According to PET-OMat-S (machine-learned potential), Al3Co (space group P4/mmm) (+0.8% biaxial strain in the (001) plane) (remark: without LO-TO splitting) has a highest zone-center phonon of 289 cm-1.

According to DFT-r2SCAN, greenockite (CdS) (remark: without LO-TO splitting) has a highest zone-center phonon of 295 cm-1. Experimentally, CdS (F-43m) has a highest zone-centre phonon of 246 cm⁻¹ (film, 4.1 nm, 100 K, in situ resonant Raman).

According to PET-OMAD-S (machine-learned potential), Ba2BiTaO6 (space group I4/m) (remark: without LO-TO splitting) has a highest zone-center phonon of 750 cm-1.

At the DFT-PBEsol level, Al2ScN3 (space group P6_3mc) (+2.25% shear strain between [1-100] and [11-20]) (remark: without LO-TO splitting) shows a highest zone-center phonon of 809 cm-1.

According to SevenNet-l3i5 (machine-learned potential), Hf3SrBa2O9 (space group P-3m1) (remark: without LO-TO splitting) has a highest zone-center phonon of 790 cm-1.

According to DFT-PBEsol, ordered Mg0.5Zn0.5O (space group R-3m) (+1% uniaxial strain along [1-100]) (remark: without LO-TO splitting) has a highest zone-center phonon of 532 cm-1.

At the MACE-MPA-0 (machine-learned potential) level, Ca3NbCAs2 (space group P-6m2) (remark: without LO-TO splitting) shows a highest zone-center phonon of 396 cm-1.

At the rigid-ion Morse (force field) level, ordered Sn0.5Ge0.5O2 (space group Cmmm) (-2% biaxial strain in the (001) plane) (remark: without LO-TO splitting) shows a highest zone-center phonon of 966 cm-1.